Simulation summary

rhombohedral GaBAs₂ in R3m, -1.5% biaxial strain in the (0001) plane; PBEsol; Hill shear modulus 62.82 GPa; Young's modulus (Voigt–Reuss–Hill average) 156.2 GPa; second-order elastic constant C11 183.1 GPa; second-order elastic constant C12 54.53 GPa; second-order elastic constant C13 51.47 GPa; second-order elastic constant C33 235.8 GPa
lonsdaleite Si; PBEsol; Hill shear modulus 60.17 GPa; Young's modulus (Voigt–Reuss–Hill average) 148.7 GPa; second-order elastic constant C11 184.6 GPa; second-order elastic constant C12 55.18 GPa; second-order elastic constant C13 38.43 GPa [experimental value: Si (Fd-3m): shear modulus 64.1 GPa; Si (diamond, Fd-3m): Young's modulus 160 GPa]
hexagonal CaCu₅ in P6/mmm; PET-OMAD-S (machine-learned potential); Hill shear modulus 44.40 GPa; Young's modulus (Voigt–Reuss–Hill average) 115.8 GPa; second-order elastic constant C11 144.1 GPa; second-order elastic constant C12 65.43 GPa; second-order elastic constant C13 71.57 GPa; second-order elastic constant C33 187.2 GPa
tetragonal MgZn₂Se₃ in I4̄m2; PET-OMat-S (machine-learned potential); Hill shear modulus 22.80 GPa; Young's modulus (Voigt–Reuss–Hill average) 59.61 GPa; second-order elastic constant C11 88.92 GPa; second-order elastic constant C12 23.66 GPa; second-order elastic constant C13 41.80 GPa; second-order elastic constant C33 72.12 GPa
cubic Ca₃CdO₄ in Pm3̄m; PET-OMAD-S (machine-learned potential); Hill shear modulus 69.31 GPa; Young's modulus (Voigt–Reuss–Hill average) 173.2 GPa; ω_max(Γ) of the simulation cell 372.0 cm-1; energy of mixing ΔE_mix (reference states: CdO and CaO, both in space group Fm3̄m) -10.35 meV per atom; νH 0.250; longitudinal sound velocity vl (polycrystalline) 6.714 km/s
delafossite CuAlO₂ in R3̄m; PET-OMAD-S (machine-learned potential); Hill shear modulus 76.64 GPa; Young's modulus (Voigt–Reuss–Hill average) 201.3 GPa; second-order elastic constant C11 293.4 GPa; second-order elastic constant C12 80.34 GPa; second-order elastic constant C13 93.31 GPa; second-order elastic constant C33 570.8 GPa
TiSiC2 in P-4m2; PET-MAD-S 1.6 (machine-learned potential); Hill shear modulus 80.82 GPa; Young's modulus (Voigt–Reuss–Hill average) 212.2 GPa; second-order elastic constant C11 357.2 GPa; second-order elastic constant C12 71.79 GPa; second-order elastic constant C13 142.1 GPa; second-order elastic constant C33 275.9 GPa
tetragonal LaSnPb₂ in P4/mmm; PET-OMAD-S (machine-learned potential); Hill shear modulus 11.29 GPa; Young's modulus (Voigt–Reuss–Hill average) 31.40 GPa; ω_max(Γ) of the simulation cell 116.4 cm-1; energy of mixing ΔE_mix (reference states: LaPb₃ and LaSn₃, both in space group Pm3̄m) -0.602 meV per atom; νH 0.391; longitudinal sound velocity vl (polycrystalline) 2.543 km/s
zinc-blende AlAs; PET-OMAD-S (machine-learned potential); Hill shear modulus 36.44 GPa; Young's modulus (Voigt–Reuss–Hill average) 92.64 GPa; second-order elastic constant C11 99.76 GPa; second-order elastic constant C12 51.32 GPa; second-order elastic constant C44 47.92 GPa; νH 0.271 [experimental value: shear modulus 42.4 GPa, Young's modulus 116 GPa, C11 119.3 GPa (zinc blende, 300 K), C12 57.5 GPa (zincblende), C44 59.4 GPa (cubic, 298 K), Poisson's ratio 0.3 (zincblende)]
cubic perovskite CsCaBr₃ in Pm3̄m; PBEsol; Hill shear modulus 11.94 GPa; Young's modulus (Voigt–Reuss–Hill average) 30.43 GPa; second-order elastic constant C11 50.31 GPa; second-order elastic constant C12 8.52 GPa; second-order elastic constant C44 8.07 GPa
rock-salt KCl in Fm3̄m; PBEsol; Hill shear modulus 10.01 GPa; Young's modulus (Voigt–Reuss–Hill average) 25.48 GPa; second-order elastic constant C11 43.70 GPa; second-order elastic constant C12 6.14 GPa; second-order elastic constant C44 6.39 GPa; νH 0.272 [experimental value: shear modulus 9.5 GPa (rock salt, 295 K, Hill average from single-crystal elastic constants, ultrasonic pulse), Young's modulus 24 GPa (298 K, forged single crystal), C11 40.9 GPa (single crystal, 298 K), C12 6.6 GPa (300 K), C44 6.6 GPa (single crystal, extrapolated to 0 K), Poisson's ratio 0.29 (rocksalt)]
trigonal ordered Sc₀.₅Ga₀.₅N in P3m1, on the lattice of ScInN2; PBE; Hill shear modulus 56.81 GPa; Young's modulus (Voigt–Reuss–Hill average) 138.4 GPa; second-order elastic constant C11 164.4 GPa; second-order elastic constant C12 42.91 GPa; second-order elastic constant C13 44.59 GPa
ZnCd3Te4 in P-43m; PBEsol; Hill shear modulus 15.91 GPa; Young's modulus (Voigt–Reuss–Hill average) 42.62 GPa; ω_max(Γ) of the simulation cell 168.9 cm-1; energy of mixing ΔE_mix (reference states: CdTe and ZnTe, both in space group F4̄3m) 6.785 meV per atom; νH 0.339; longitudinal sound velocity vl (polycrystalline) 3.355 km/s
w-AlN, at 2 GPa; PBEsol; Hill shear modulus 120.4 GPa; Young's modulus (Voigt–Reuss–Hill average) 303.1 GPa; second-order elastic constant C11 388.8 GPa; second-order elastic constant C12 144.1 GPa; second-order elastic constant C13 114.3 GPa [experimental value: AlN (P63mc) at ambient pressure: shear modulus 137 GPa (ceramic, 298 K), C12 148.5 GPa (single crystal, 300 K); AlN (hexagonal, P63mc) at ambient pressure: Young's modulus 350 GPa (ceramic); AlN (wurtzite, P63mc) at ambient pressure: C11 411 GPa (single crystal, Brillouin scattering), C13 100 GPa (300 K)]
hexagonal NiSb; MACE-MPA-0 (machine-learned potential); Hill shear modulus 57.28 GPa; Young's modulus (Voigt–Reuss–Hill average) 146.1 GPa; second-order elastic constant C11 185.6 GPa; second-order elastic constant C12 89.99 GPa; second-order elastic constant C13 62.68 GPa; second-order elastic constant C33 178.1 GPa
rhombohedral ordered Cd₀.₅Zn₀.₅S₀.₅Se₀.₅ in R3m; PET-OMAD-S (machine-learned potential); Hill shear modulus 22.09 GPa; Young's modulus (Voigt–Reuss–Hill average) 58.96 GPa; second-order elastic constant C11 89.51 GPa; second-order elastic constant C12 40.93 GPa; second-order elastic constant C13 40.37 GPa; second-order elastic constant C33 114.5 GPa